Calculated properties

According to r2SCAN, UFeAl [P-62m] (remark: doubtful) has a net moment of 0.21 μB/atom.
According to r2SCAN, CrAs [I4_1md] (lattice parameters set to VAs values) has a density of states within about 0.2 eV of the Fermi level of 0.449 states/eV per atom, a mean Fermi velocity of 3.416 10⁵ m/s, a spin polarisation near the Fermi level of 59.85 % and a largest spin moment on one atom of 3.128 μB. Experimentally, unstrained CrAs (orthorhombic MnP-type, Pnma) has an ordered moment of 1.7 μB (powder, for Cr, neutron diffraction).